First-principles data

* Zr2TiGa in P4/mmm: DFT-PBEsol average volume per atom 18.4 A^3/atom
* Ba3Br5Cl in Amm2: DFT-r2SCAN (remark: doubtful) hole eff. mass (directional harmonic avg.) 1.349 m₀
* WMoCoAl in F-43m: MACE-MPA-0 (machine-learned potential) K0 247 GPa
* Mg3ZrPd4 in P4/mmm: PET-OMat-S (machine-learned potential) elastic modulus C44 55.85 GPa, Poisson's ratio (Voigt–Reuss–Hill average) 0.399
* B2 PdCu: DFT-r2SCAN average volume per atom 13.2 A^3/atom; vs measured: volume = 13.34 Å³/atom (diffraction)
* CaY2Pt3 in P4/mmm, on the lattice of CaSc2Pt3: DFT-r2SCAN mean nearest-neighbor separation 2.881 Å, mean distance d_avg of the 8 nearest atoms from the Y site 2.889 Å
* Pb4CdSe5 in I4/m: DFT-PBEsol calculated minimum direct band gap 0.733 eV
* AlB2-type YB2: DFT-r2SCAN (ρλ)_c 15.03 10⁻¹⁶ Ω m²